First-principles data

Formula & Space group & Case & Method & Remark & Result & lab value \\
\hline
Co$_{2}$CsP$_{2}$ & I4/mmm, #139 & - & MACE-MPA-0 (machine-learned potential) & - & shear modulus (Hill average) 32.02 GPa; Young's modulus (Hill average) 81.09 GPa; elastic constant C11 110.6 GPa; elastic constant C12 41.18 GPa; elastic constant C13 39.94 GPa; elastic constant C33 70.25 GPa & - \\
Sr3PdCu & P21/m & (100) surface, 14.1 Å film & N12 & - & work function 2.8 eV & - \\
Hf2Ru & P4/mmm & (110) surface, 4.5 Å film & HSE06 & - & theoretical band gap 0.0 eV & - \\
Mn$_{3}$Se$_{4}$Te$_{2}$ & P3m1, #156 & neutral selenium monovacancy (V$_{\mathrm{Se}}$) (site 1 of 4), 36-atom supercell, referenced to the pure elements & LDA & doubtful: it includes the strain energy of another functional's geometry & formation energy 1.4 eV & - \\
Ni$_{4}$YP$_{2}$ & P4$_{2}$/mnm, #136 & (001) slab, 3.6 Å thick layer & PBEsol & - & surface energy 2.0 J/m² & - \\
SnI2O6F2 & - & P substituting for O (site 1 of 3) in a sheet, 1 in 18 & HSE06 & - & theoretical widest gap near the Fermi level 2.759 eV; theoretical gap between filled and empty levels 2.759 eV; net spin moment of the cell 1 μB; largest spin moment on one atom 0.575 μB & - \\
iridium(IV) oxide (IrO$_{2}$) & P4$_{2}$/mnm, #136 & - & PBEsol & - & volume 11 Å³ per atom & volume 10.68 Å³/atom (diffraction) \\
Ba3Sr3Bi2SbCl3 & Cm & - & HISS & - & volume 39 Å³ per atom & - \\
barium metatitanate (BaTiO$_{3}$) & C222$_{1}$, #20 & hydrogen atom occupying an oxygen lattice site (H$_{\mathrm{O}}$) (site 5 of 5), 1 of 18 replaced & MACE-MPA-0 (machine-learned potential) & - & substitution energy 4.1 eV & - \\
NpSeO$_{5}$ & P2$_{1}$/m, #11 & isolated sheet, 1-layer & rVV10 & - & largest spin moment on one atom 0.775 μB & - \\
Al$_{2}$Ag$_{2}$Sr & I4/mmm, #139 & (100) slab, 4.3 Å thick layer & r2SCAN & - & mean distance to the nearest neighbour 2.723 Å; distance between the film's outermost nuclei 2.406 Å; shortest distance between two atoms 2.558 Å & - \\
AuZr$_{3}$Hf$_{3}$Sb$_{2}$ & P31m, #157 & bismuth atom occupying an antimony lattice site (Bi$_{\mathrm{Sb}}$), 1 of 6 replaced & PET-OMat-S (machine-learned potential) & - & substitution energy 1.0 eV & - \\
AgGeSiP$_{3}$ & Cm, #8 & iron atom occupying a germanium lattice site (Fe$_{\mathrm{Ge}}$), 25% Fe substitution & AM05 & - & density of states within about 0.4 eV of the Fermi level 0.255 states/eV per atom; spin polarisation near the Fermi level 1.30 % & - \\
In$_{6}$P$_{2}$As$_{3}$Sb & P1, #1 & neutral antimony on the arsenic site (Sb$_{\mathrm{As}}$) (site 2 of 3), 24-atom supercell, referenced to the pure elements & r2SCAN & - & formation energy 0.5 eV & - \\
TaWVC$_{3}$ & P3m1, #156 & - & HSE06 & - & density of states within about 0.4 eV of the Fermi level 0.379 states/eV per atom & - \\
Ga$_{5}$MnSc$_{6}$ & Immm, #71 & lutetium atom occupying a scandium lattice site (Lu$_{\mathrm{Sc}}$) (next to 6 Ga, 2 Mn and 6 Sc), 1 of 12 replaced & SG4 & - & density of states within about 0.4 eV of the Fermi level 0.434 states/eV per atom & - \\
PtLaGe$_{2}$ & Cmcm, #63 & - & PBEsol & - & density of states within about 0.2 eV of the Fermi level 0.365 states/eV per atom; shear modulus (Hill average) 46.44 GPa; Young's modulus (Hill average) 122.0 GPa; Poisson's ratio (Hill average) 0.314; longitudinal speed of sound in a polycrystal 4.213 km/s; transverse speed of sound in a polycrystal 2.196 km/s & - \\
InZn$_{2}$Ca$_{2}$ & P4/mbm, #127 & neutral interstitial oxygen atom (O$_{\mathrm{i}}$), supercell of 30 atoms & r2SCAN & - & largest shift of a host atom 0.332 Å & - \\
SnMg$_{3}$SrN$_{4}$ & Cm, #8 & neutral magnesium monovacancy (V$_{\mathrm{Mg}}$) (site 3 of 3), supercell of 27 atoms & M08-HX & doubtful & theoretical widest gap near the Fermi level 1.760 eV & - \\
Rb4MnBr6 & R-3c & neutral O interstitial, 44-atom cell & r2SCAN & - & largest shift of a host atom 0.971 Å & - \\
ZrAg$_{2}$RbCsTe$_{4}$ & P2, #3 & phosphorus atom occupying a tellurium lattice site (P$_{\mathrm{Te}}$) (site 1 of 2), 1 of 16 replaced & PBEsol & - & substitution energy 1.6 eV & - \\
cadmium monosulfide (CdS) & P4$_{2}$/mnm, #136 & - & PBEsol & - & elastic constant C44 13.12 GPa; Poisson's ratio (Hill average) 0.410 & CdS (hexagonal, P63mc): Poisson's ratio 0.38 (293 K, polycrystal average from single-crystal data) \\
ordered In$_{0.125}$Ga$_{0.875}$P & I-4m2, #119 & - & PBEsol & - & theoretical widest gap near the Fermi level 1.369 eV; theoretical gap between filled and empty levels 1.369 eV & - \\
Au$_{3}$SbBi$_{2}$ & Cmcm, #63 & (100) slab, 13.6 Å thick layer & HSE06 & - & work function 4.2 eV & - \\
Cd$_{5}$MgTe$_{6}$ & Cm, #8 & (010) slab, 13.7 Å thick layer & PBEsol & - & surface energy 0.3 J/m² & - \\
Cd$_{4}$BeSSe$_{4}$ & R3m, #160 & (11-20) slab, 4.1 Å thick layer & r2SCAN & - & electron affinity 3.6 eV & - \\
Ga$_{2}$InAu$_{4}$ & R-3m, #166 & (10-11) slab, 7.3 Å thick layer & PBEsol & - & density of states within about 0.2 eV of the Fermi level 0.397 states/eV per atom & - \\
MoNb$_{2}$Si$_{2}$ & P4/mbm, #127 & - & PBEsol & - & formation energy -0.6 eV per atom & - \\
AlB2-type yttrium disilicide & - & sodium atom occupying a silicon lattice site (Na$_{\mathrm{Si}}$), 4.17% Na substitution & r2SCAN & - & lattice constant a 4.117 Å; lattice constant c 3.968 Å; mean distance from the doped site to its 3 nearest neighbours 2.549 Å; change in volume per atom 1.437 % & - \\
GaAg$_{2}$SrGe & I4mm, #107 & - & r²SCAN-L & doubtful: it includes the strain energy of another functional's geometry & formation energy -0.3 eV per atom & - \\
BaPt4Si4 & - & (100) film, about 13 Å thick (on the ordered crystal's own axes) & r2SCAN & - & density of states within about 0.2 eV of the Fermi level 0.323 states/eV per atom & - \\
InGaTe & P3m1 & (11-20) surface, 4.2 Å film & r2SCAN & - & surface energy 0.3 J/m² & - \\